Computed values

## Cs2IrClBr5 (space group I4mm)
OFR2 results
cell volume per atom: 31.7 Å^3/atom

## ScAcTeO6 (space group P312, No. 149), -2% [0001] uniaxial strain
hybrid DFT (HSE06) results
cell volume per atom: 14.5 Å^3/atom

## Ru2SrSiP (space group I4mm, No. 107)
revTPSS results
cell volume per atom: 17.5 Å^3/atom

## Rb2GeAs2 (space group Ibam, No. 72)
DFT (r2SCAN) results
cell volume per atom: 33.8 Å^3/atom

## antiperovskite ZnNi3C, (001) in-plane biaxial strain of -0.8%
hybrid DFT (HSE06) results
cell volume per atom: 10.3 Å^3/atom

## Sc4SrBa2O9 (space group R-3m, No. 166)
DFT-LDA results
cell volume per atom: 13.5 Å^3/atom

## InAl3Sb2As2 (space group Cm)
DFT (PBEsol) results
cell volume per atom: 27.1 Å^3/atom

## B3 BeTe, -0.75% [110] uniaxial strain
DFT (PBEsol) results
cell volume per atom: 22.0 Å^3/atom

## ordered Sn0.25Si0.75 (space group R-3m, No. 166), (0001) in-plane biaxial strain of +3%
GFN1-xTB (tight binding) results
cell volume per atom: 25.2 Å^3/atom

## VCdAg2Te4 (space group I-42m, No. 121), -1.5% [001] uniaxial strain
N12 results
cell volume per atom: 30.9 Å^3/atom

## ZnCd4Mg2Se7 (space group R3m, No. 160)
PET-MAD-S 1.6+D3(BJ) (machine-learned potential) results
cell volume per atom: 26.7 Å^3/atom

## SnC (space group P42/mnm, No. 136)
PET-OMat-S (machine-learned potential) results
cell volume per atom: 17.2 Å^3/atom

## Mg3BN3 (space group P4/mmm, No. 123)
PET-OMat-S (machine-learned potential) results
cell volume per atom: 10.9 Å^3/atom
observed: Mg3BN3 (P63/mmc): volume 12.46 Å³/atom (diffraction)

## AgZr5 (space group P4/mmm, No. 123)
PET-MAD-S 1.6 (machine-learned potential) results
cell volume per atom: 22.5 Å^3/atom

## B4PAsSb2 (space group Pmm2), at 6 GPa
DFT-LDA results
cell volume per atom: 14.1 Å^3/atom

## CaLaCd2Si2 (space group Imm2)
r2SCAN+rVV10 results
cell volume per atom: 24.0 Å^3/atom

## RhNaO2 (space group Fd-3m, No. 227)
PET-MAD-S 1.6 (machine-learned potential) results
cell volume per atom: 10.6 Å^3/atom
observed: RhNaO2 (R-3m): volume 10.75 Å³/atom (diffraction)

## HfSH2 (space group R-3m, No. 166)
rVV10 results
cell volume per atom: 12.2 Å^3/atom

## LaSe2 (space group P21/c)
PBEsol+D3(BJ) results
cell volume per atom: 24.1 Å^3/atom

## Ba4LiZn (space group P4/mmm)
DFT (PBEsol) results
cell volume per atom: 42.6 Å^3/atom

## Sr2PbSe3 (space group P-3m1)
vdW-DF-cx results
cell volume per atom: 30.1 Å^3/atom

## SiGe4C (space group I-4m2, No. 119), under 3 GPa pressure
SevenNet-l3i5 (machine-learned potential) results
cell volume per atom: 18.3 Å^3/atom

## Hf2TiS4Se2 (space group Cm)
r2SCAN+D3(BJ) results
cell volume per atom: 22.3 Å^3/atom

## ordered YHf0.5Ti0.5NO2 (space group C2, No. 5)
optB88-vdW+U results
cell volume per atom: 12.5 Å^3/atom